1. trigonal SnCd2Se2Te (P3m1): DFT-PBEsol volume per atom 25 Å3/atom
2. tetragonal ordered AlAs0.5Sb0.5 (P4/mmm): DFT (r2SCAN) electronic density of states near the Fermi level (within about 0.2 eV) 0.486 states/eV per atom, average vF 6.399 10⁵ m/s
3. rhombohedral CoNiSi4 (cobalt nickel silicide) (R-3m), +1.5% [0001] uniaxial strain: PET-OMat-S (machine-learned potential) volume per atom 13 Å3/atom
4. orthorhombic SbB3N4 (Pmm2), with the lattice vectors of AlB3N4: rev-vdW-DF2 nearest-neighbor distance averaged over all atoms 1.492 Å, average distance from the Sb site to its 3 nearest neighbors 1.825 Å
5. SnC3O8 (P3m1): DFT-PBE ΔHf -0.7 eV atom⁻¹
6. monoclinic Sn2WO5 (tin tungsten oxide) (C2/m): DFT (r2SCAN) (remark: doubtful: it includes the strain energy of another functional's geometry) ΔHf -1.8 eV atom⁻¹
7. hexagonal WSSe (P-6m2), ε_biax = -2.4% in the (0001) plane: HSE06@PBE theoretical band gap Eg 1.0 eV; vs experiment: WSSe (P3m1): optical gap = 1.84 eV (film, 1 layer, photoluminescence band centre)
8. trigonal CoZn5O6 (cobalt zinc oxide) (P3m1), +2% (0001) biaxial strain, out-of-plane dimension fixed: rigid-ion Morse (force field) strain-induced change in total energy 9.327 meV/atom, avg. in-plane stress (+ = tension) 6.082 GPa
9. trigonal Ga2AlPAs2 (P3m1), ε_biax = -0.75% in the (11-20) plane: DFT (LDA) reciprocal of the direction-averaged inverse hole effective mass 0.152 m0, strain-induced change in total energy 1.299 meV/atom, avg. in-plane stress (+ = tension) -1.284 GPa
10. trigonal AlBN2 (P3m1): rev-vdW-DF2 (remark: doubtful) electronic density of states near the Fermi level (within about 0.4 eV) 0.100 states/eV per atom
11. trigonal Lu2YSc3O9 (lutetium yttrium scandium oxide) (P3m1), ε_biax = -1.5% in the (0001) plane: AM05 reciprocal of the direction-averaged inverse hole effective mass 0.906 m0
12. ZnGa6SiN8 (P-42m), +1.2% shear strain between [110] and [001]: GFN1-xTB (tight binding) strain-induced change in total energy 0.338 meV/atom, shear stress τ 0.714 GPa